| formula | symmetry | case | experiment | functional | remark | result |
|---|---|---|---|---|---|---|
| CaF2-type NiSi$_2$ | - | - | - | PBE | - | elastic stiffness c44 68.67 GPa |
| GeSi$_3$O$_8$ | No. 5 | - | - | PBEsol | - | density 2.668 g/cm3; avg. NN distance r$_{NN}$ 1.633 Å; unit cell dimension a 7.115 Å; lattice constant b 7.110 Å; c 7.011 Å; ∠(a, c) of the conventional cell 90.26 degrees |
| MnFeNi$_2$ | No. 47 | (001) in-plane biaxial strain of -3.6% | - | SevenNet-l3i5 (machine-learned potential) | - | E$_{strain}$ 28.96 meV per atom; ⟨σ$_∥$⟩ (tension positive) -12.02 GPa |
| Ga$_4$BiAs$_2$Sb | No. 25 | - | - | PBEsol | - | enthalpy of formation -0.1 eV/atom |
| VFeSb | F-43m | - | - | PBEsol | - | G$_{VRH}$ 64.14 GPa; modulus of elasticity (Hill average) 171.8 GPa; elastic stiffness c11 310.4 GPa; elastic stiffness c12 112.7 GPa; elastic stiffness c44 47.68 GPa |
| CuGaHfTiO6 | R3 | on the lattice of CuAlHfTiO6 | - | PBE0 | - | calculated lowest direct bandgap 3.152 eV |
| V$_4$AlTe$_8$ | No. 216 | - | - | SevenNet-0 (machine-learned potential) | without LO-TO splitting | top zone-centre optical mode 270 cm⁻¹ |
| ZrTaSi$_2$ | No. 25 | - | - | LDA | doubtful: the average over energy may be far from the value at the Fermi level itself, and can even change the other way | density of states within about 0.2 eV of the Fermi energy 0.551 states/eV per atom |
| LiCuF$_2$ | No. 123 | - | - | PET-MAD-S 1.6 (machine-learned potential) | - | atomic volume 10 A^3/atom |
| ScGaN$_2$ | No. 166 | - | - | PBE0 | - | calculated band gap E$_g$ 2.6 eV |
| HfN | No. 194 | (0001) in-plane biaxial strain of -1.5% | unstrained HfN (Fm-3m): volume 11.53 Å³/atom (diffraction) | PET-MAD-S 1.6 (machine-learned potential) | - | atomic volume 11 A^3/atom |
| orthorhombic SiSe$_2$ | - | (100) in-plane biaxial strain of -1.5% | - | LDA | doubtful: it relaxed to a cell whose proportions differ from the given one's by over 8% | hole effective mass (harmonic mean over directions) 0.984 m₀; E$_{strain}$ 2.772 meV per atom; ⟨σ$_∥$⟩ (tension positive) -1.206 GPa |
| B2 CoFe | No. 221 | - | - | EAM (force field) | - | G$_{VRH}$ 68.39 GPa; modulus of elasticity (Hill average) 183.0 GPa; elastic stiffness c11 221.9 GPa; elastic stiffness c12 170.9 GPa; elastic stiffness c44 129.1 GPa; Poisson's ratio from the Hill-averaged bulk and shear moduli 0.338 |
| LaB6 | Pm-3m | - | - | CHGNet 0.3.0 (machine-learned potential) | - | wavenumber of the lowest-lying optical phonon at the Brillouin zone centre (negative if imaginary) 82.87 cm⁻¹ |
| NbWSSe3 | P3m1 | - | - | GFN1-xTB (tight binding) | doubtful: it relaxed to a cell whose proportions differ from the given one's by over 8%; without LO-TO splitting | top zone-centre optical mode 403 cm⁻¹ |
| InAlPAs | Pmm2 | - | - | r²SCAN | - | wavenumber of the lowest-lying optical phonon at the Brillouin zone centre (negative if imaginary) 85.41 cm⁻¹ |
| IrCoGe$_2$ | No. 4 | - | - | PBE | - | atomic volume 14 A^3/atom |
| BaSrTi2O6 | Pmm2 | - | - | PBE | - | conduction-band effective mass 0.60 m₀ |
| 3R-MoS$_2$ | No. 160 | - | MoS2 (2H, P63/mmc): hole mass 0.8 m_e (in the basal plane, 20 K, ARPES) | PBE+D3(BJ) | - | hole effective mass (harmonic mean over directions) 0.686 m₀ |
| NaBaZrBiO$_6$ | No. 131 | - | - | MACE-MPA-0+D3(BJ) (machine-learned potential) | - | enthalpy of formation -2.4 eV/atom |
| YSc$_2$In$_2$N$_5$ | No. 71 | +1.6% biaxial (001) strain at constant perpendicular cell length | - | HSEsol | - | calculated lowest direct bandgap 1.850 eV |
| In4As3P | P-43m | +0.8% biaxial strain in the (001) plane | - | GFN1-xTB (tight binding) | without LO-TO splitting | top zone-centre optical mode 318 cm⁻¹ |
| SnS$_2$ | - | nanosheet | - | PBEsol0 | - | ionization potential 7.7 eV |
| Fe2CoNi | Pmmm | +1% biaxial strain in the (100) plane | - | PBEsol | - | distance from nickel to the furthest atom in its first coordination sphere 2.522 Å; strain perpendicular to the (100) plane -0.701 % |